First-principles data

## Rb₂Cu₃S₃ (P4/nmm), no spin
r²SCAN results
ΔH_f: -0.69 eV per atom

## CsMnCl4 (R-3)
PBE+U results
ΔH_f: -1.60 eV per atom

## orthorhombic perovskite terbium orthoferrite
r2SCAN+U results
ΔH_f: -2.89 eV per atom
measured: formation enthalpy -1372 kJ/mol (298.15 K, solid-state electrochemical cells and DSC)

## Ba₂AlUO₆ (Fm3̄m)
r²SCAN results
density: 7.57 g/cm^3
energy above the convex hull of competing phases: -17 meV/atom
atomisation energy per atom: 6.43 eV per atom